DFT results

Calculations on AgAlSe2 (P-4m2) with HSE06 (remark: doubtful: it includes the strain energy of another functional's geometry) yield an energy relative to the ordered I-42d structure of 36.11 meV/atom.
With PBEsol, we obtain for cubic nickel silicide (Ni7Si) (Fm-3m, no. 225) (-1.2% uniaxial strain along [111]) a density of states within about 0.2 eV of the Fermi energy of 1.261 states/eV per atom, a spin polarisation in the vicinity of the Fermi level of -63.20 %, a highest spin moment of any atom of 0.587 μB, an energy relative to the unstrained structure of 1.740 meV/atom and a uniaxial stress (tension positive) of -4.267 GPa.
With MACE-MPA-0 (machine-learned potential), we obtain for Hf3PdSi3 (C2/m) a B0 of 160 GPa.
With TPSS, we obtain for tetragonal calcium iron tantalum oxide (Ca2FeTaO6) (P4/mmm, no. 123) a density of states within about 0.2 eV of the Fermi energy of 0.278 states/eV per atom, a spin polarisation in the vicinity of the Fermi level of -48.16 % and a highest spin moment of any atom of 3.194 μB.
With TASK, we obtain for C6Cl4Te6Ru2 (C2/m) (at 2 GPa) an electron effective mass of 0.62 m_0.
With PBEsol, we obtain for BaRhSi (P213) (-2% biaxial strain in the (110) plane) an average volume per atom of 23.3 Å³ per atom.
Calculations on monoclinic C4H9N (P21/c, no. 14) (+6.75% shear strain between [100] and [010]) with CAM-B3LYP (remark: doubtful: the cell may not be fully relaxed) yield a theoretical energy band gap of 8.67 eV.
With MACE-MPA-0 (machine-learned potential), we obtain for Pt2Pd2Fe5 (C2/m) (remark: without LO-TO splitting) a highest-frequency Γ mode without LO–TO splitting of 211 cm⁻¹.
Calculations on Ca3MgZn2N2As2 (Pm) with r2SCAN yield an electron effective mass of 0.70 m_0.
With PBEsol, we obtain for orthorhombic tantalum carbide (Ta3C2) (Cmcm, no. 63) an average volume per atom of 12.3 Å³ per atom.
Calculations on rhombohedral cadmium yttrium oxide (Cd3Y2O6) (R3m, no. 160) with MACE-MPA-0 (machine-learned potential) yield a heat of formation of -2.23 eV atom⁻¹.
With rev-vdW-DF2, we obtain for hexagonal copper indium sulfide (CuIn2S4) (P63mc, no. 186) an average volume per atom of 22.4 Å³ per atom.
Calculations on tetragonal palladium tantalum oxide (PdTa2O6) (P-421m, no. 113) with SevenNet-0 (machine-learned potential) (remark: without LO-TO splitting) yield a highest-frequency Γ mode without LO–TO splitting of 862 cm⁻¹.
With r²SCAN+SOC, we obtain for CdRhSi2 (P4/nmm) an average volume per atom of 16.0 Å³ per atom.
Calculations on rhombohedral indium aluminum antimonide (InAlSb2) (R3m, no. 160) with r2SCAN yield a harmonic average of the effective mass of holes over crystal directions of 0.121 m_0.
With PET-OMat-S (machine-learned potential), we obtain for hexagonal magnesium manganese selenide (MgMn5Se6) (P-62m, no. 189) an elastic stiffness c44 of 19.57 GPa, an isotropic Poisson ratio (VRH) of 0.379, a polycrystalline longitudinal sound velocity of 3.976 km s⁻¹, a transverse acoustic velocity vT in polycrystalline form of 1.758 km s⁻¹ and a ΘD (elastic) of 203.6 K.
Calculations on Ta3WAl12 (Immm) (+1% biaxial strain in the (001) plane) with SevenNet-l3i5 (machine-learned potential) yield an energy relative to the unstrained structure of 2.131 meV/atom and an average of the two in-plane principal stresses (tension taken as positive) of 2.126 GPa.
With LDA, we obtain for orthorhombic Zr2I5Cl (Amm2, no. 38) a theoretical energy band gap of 0.00 eV.
With PET-MAD-S 1.6 (machine-learned potential), we obtain for Pb2Pd3O5 (Cmmm) (at 15 GPa) an average volume per atom of 12.9 Å³ per atom.
With PBEsol+DMFT, we obtain for tetragonal calcium iron silicide (CaFe2Si2) (I4/mmm, no. 139) a largest long-lived d-shell local moment in the paramagnetic state of 0.558 μB, a maximum equal-time d-shell moment of 1.765 μB and a quasiparticle mass enhancement 1/Z of 1.672.
With rSCAN, we obtain for tetragonal barium calcium oxide (Ba4CaO5) (I4/m, no. 87) a heat of formation of -2.83 eV atom⁻¹.
Calculations on monoclinic Lu2C2N4O (C2/c, no. 15) (-1.5% biaxial strain in the (001) plane, other dimensions held) with PET-OMAD-S (machine-learned potential) yield an energy relative to the unstrained structure of 3.762 meV/atom and an average of the two in-plane principal stresses (tension taken as positive) of -3.740 GPa.
With r2SCAN, we obtain for tetragonal LaCoAuGa2 intermetallic (P4/nmm, no. 129) a density of states within about 0.2 eV of the Fermi energy of 0.810 states/eV per atom.
With PBEsol, we obtain for orthorhombic barium titanium oxide (BaTiO3) (Amm2, no. 38) (+1.5% shear strain between [010] and [100]) (remark: doubtful) a harmonic average of the effective mass of holes over crystal directions of 1.205 m_0.
Calculations on Mg2Cd2ZnS5 (R3m) with MACE-MPA-0 (machine-learned potential) yield a B0 of 72 GPa.
Calculations on triclinic Pd2Au8InSn intermetallic (P-1, no. 2) (-1.5% biaxial strain in the (001) plane) with PET-OMat-S (machine-learned potential) yield an energy relative to the unstrained structure of 2.055 meV/atom and an average of the two in-plane principal stresses (tension taken as positive) of -1.148 GPa.
With PBEsol, we obtain for rhombohedral titanium aluminum oxide (TiAlO3) (R-3, no. 148) (+1% biaxial strain in the (0001) plane) a net spin moment of 0.20 μB per atom.
With HSE06, we obtain for GeTa2C2Sn (I-4m2) a density of states within about 0.2 eV of the Fermi energy of 0.677 states/eV per atom.
Calculations on orthorhombic lead titanium oxide (PbTiO3) (Amm2, no. 38) with PBEsol yield an average volume per atom of 12.3 Å³ per atom. In experiments on PbTiO3 (P4mm), the volume is 12.62 Å³/atom (298 K, diffraction).
Calculations on cubic Y2AuMg intermetallic (Fm-3m, no. 225) with PET-MAD-S 1.6 (machine-learned potential) yield an average volume per atom of 24.3 Å³ per atom.
Calculations on ScNbRuIn (P4mm) with PBEsol yield a density of states within about 0.2 eV of the Fermi energy of 0.790 states/eV per atom and an average electron speed at the Fermi level of 2.398 10⁵ m/s.
Calculations on triclinic CuWO4 (P-1) (at 1.5 GPa) with r2SCAN yield a distance from oxygen to the furthest atom in its first coordination sphere of 2.049 Å and a volumetric strain of -1.583 %.